Measurements on unstrained NbIr3 (Pm-3m) find a volume of 14.75 Å³/atom (diffraction). At the DFT (r2SCAN) level, cubic NbIr3 [Pm-3m, no. 221] (+1% [111] uniaxial strain) shows a volume of 14.9 Å³ per atom.
At the DFT-PBEsol level, tetragonal Ti2Au2NiCuZn2 [P-4m2, no. 115] shows a volume of 14.3 Å³ per atom.
At the OFR2 level, trigonal RbLiSnCl6 [P312, no. 149] (under biaxial strain of +1.6% in the (0001) plane) shows a volume of 29.4 Å³ per atom.
According to PET-MAD-S 1.6 (machine-learned potential), trigonal B6NP5 [P3m1, no. 156] has a volume of 10.8 Å³ per atom.
At the PET-OMAD-S (machine-learned potential) level, Ga2PAs [P3m1] shows a volume of 21.4 Å³ per atom.
According to hybrid DFT (HSE06), triclinic Cu2ZnGeTeSe3 [P1, no. 1] has a volume of 23.4 Å³ per atom.
According to OFR2, rhombohedral NaSbTe2 [R3m, no. 160] has a volume of 31.3 Å³ per atom.
According to DFT-PBEsol, monoclinic Sr2Ag3In [Cm, no. 8] (under 3 GPa) has a volume of 24.1 Å³ per atom.